Benchmark for C6H4BF3N2Se (P-1)

Volume. Calculations give 11.21 Å³/atom with r2SCAN+rVV10. Experiment gives 11.80 Å³/atom (296 K, diffraction).